DFT results

Calculations on rock-salt YS [Fm-3m] (+1% uniaxial strain along [110]) with GGA-PBEsol (remark: without LO-TO splitting) yield a highest phonon wavenumber at q = 0 (without LO–TO splitting) of 299 1/cm.
Calculations on A15 V$_{3}$Sn [Pm$\bar{3}$n] with GGA-PBEsol (remark: without LO-TO splitting) yield a highest phonon wavenumber at q = 0 (without LO–TO splitting) of 264 1/cm.
Calculations on L12 ScPt$_{3}$ [Pm$\bar{3}$m] (+1.5% uniaxial strain parallel to [001]) with GGA-PBEsol (remark: without LO-TO splitting) yield a highest phonon wavenumber at q = 0 (without LO–TO splitting) of 233 1/cm.
With PET-OMAD-S (machine-learned potential), we obtain for zircon-type lutetium vanadate [I4$_{1}$/amd] (P = 6 GPa) (remark: without LO-TO splitting) a highest phonon wavenumber at q = 0 (without LO–TO splitting) of 897 1/cm. As measured, LuVO4 (I41/amd) at ambient pressure has a highest zone-centre phonon of 900 cm⁻¹ (single crystal, polarized micro-Raman spectroscopy).
With GGA-PBEsol, we obtain for Nb2 Ta1 W1 [Fm$\bar{3}$m] (remark: without LO-TO splitting) a highest phonon wavenumber at q = 0 (without LO–TO splitting) of 221 1/cm.
With GGA-PBEsol, we obtain for L12 TiPd$_{3}$ (remark: without LO-TO splitting) a highest phonon wavenumber at q = 0 (without LO–TO splitting) of 220 1/cm.
With PET-OMAD-S (machine-learned potential), we obtain for Pb2 S1 Te2 Zn1 [P$\bar{3}$m1] (remark: without LO-TO splitting) a highest phonon wavenumber at q = 0 (without LO–TO splitting) of 220 1/cm.
Calculations on LiIrGa2 [Fm-3m] (at 9 GPa) with PET-OMAD-S (machine-learned potential) (remark: without LO-TO splitting) yield a highest phonon wavenumber at q = 0 (without LO–TO splitting) of 405 1/cm.
With PET-OMAD-S (machine-learned potential), we obtain for Al1 As2 B1 [P$\bar{4}$m2] (remark: without LO-TO splitting) a highest phonon wavenumber at q = 0 (without LO–TO splitting) of 595 1/cm.
Calculations on fluorite cadmium difluoride [Fm$\bar{3}$m] (P = 10 GPa) with GGA-PBEsol (remark: without LO-TO splitting) yield a highest phonon wavenumber at q = 0 (without LO–TO splitting) of 349 1/cm. As measured, CdF2 (Fm-3m) at ambient pressure has a highest zone-centre phonon of 315 cm⁻¹ (300 K, Raman scattering).
With GGA-PBEsol, we obtain for Al1 Ga1 In1 N3 [P3m1] (remark: without LO-TO splitting) a highest phonon wavenumber at q = 0 (without LO–TO splitting) of 743 1/cm.
With PET-MAD-S 1.6 (machine-learned potential), we obtain for ordered Ti$_{0.5}$Zr$_{0.5}$C [I4$_{1}$/amd] (remark: without LO-TO splitting) a highest phonon wavenumber at q = 0 (without LO–TO splitting) of 589 1/cm.